Calculated properties

WC gives the beta-gallia (100) surface (slab thickness = 6.1 Å) a CBM depth below vacuum of 5.3 eV. When it is measured, the electron affinity is 4 eV (single crystal, (100) face, photoemission spectroscopy). WC predicts that the (10-11) surface of rhombohedral dibarium nitride (Ba2N) [No. 166] (slab thickness = 10.1 Å) has a DOS within ~0.2 eV of EF of 0.520 states/eV per atom. LDA predicts that a nanosheet of rhombohedral BiI6Y [No. 146] (1 monolayer) has a valence band maximum below the vacuum level of 6.7 eV. TPSS gives neutral As_{Sn} in rhombohedral cadmium tin diarsenide (CdSnAs2) [No. 166] (28-atom supercell, referenced to the pure elements) (remark: doubtful: it includes the strain energy of another functional's geometry) a defect formation energy of 0.6 eV. Tersoff (force field) predicts that wurtzite zinc monoxide has an average volume per atom of 12 Å^3/atom. In the lab, it shows a volume of 11.90 Å³/atom (298 K, diffraction). PBEsol predicts that the chalcopyrite CGSe (110) surface (slab thickness = 7.9 Å) has a mean nearest-neighbour distance of 2.362 Å, a geometric slab thickness excluding atomic radii of 6.678 Å and a shortest interatomic distance d_min of 2.310 Å. PBEsol predicts that the orthorhombic IrO4Ti (100) surface [No. 65] (slab thickness = 12.8 Å) has a work function φ of 5.9 eV. r²SCAN predicts that tetragonal BrCl5Cs2Te [No. 107] has a hole conductivity effective mass (directional harmonic mean) of 1.751 m0.